SiHS [Fdd2], treated as non-magnetic; r2SCAN; average volume per atom 20.6 Å3/atom
Rb2PdAu2(CN)4 [C2/c]; r²SCANh; average volume per atom 21.7 Å3/atom
hexagonal VSi2; r2SCAN; average volume per atom 12.5 Å3/atom; vs observed: volume = 12.82 Å³/atom (diffraction)
Ac2CoNpO7 [Imma]; r2SCAN; average volume per atom 15.1 Å3/atom